Simulation summary

Experiment gives AlF3 (R-3c) a volume of 10.92 Å³/atom (diffraction). DFT-PBE predicts that rhombohedral aluminium fluoride has a mean atomic volume of 11.7 Å³/atom.

DD-r²SCANH with spin-orbit coupling gives Rb2AuAlC6 (Pmm2) a calculated band gap of 4.69 eV.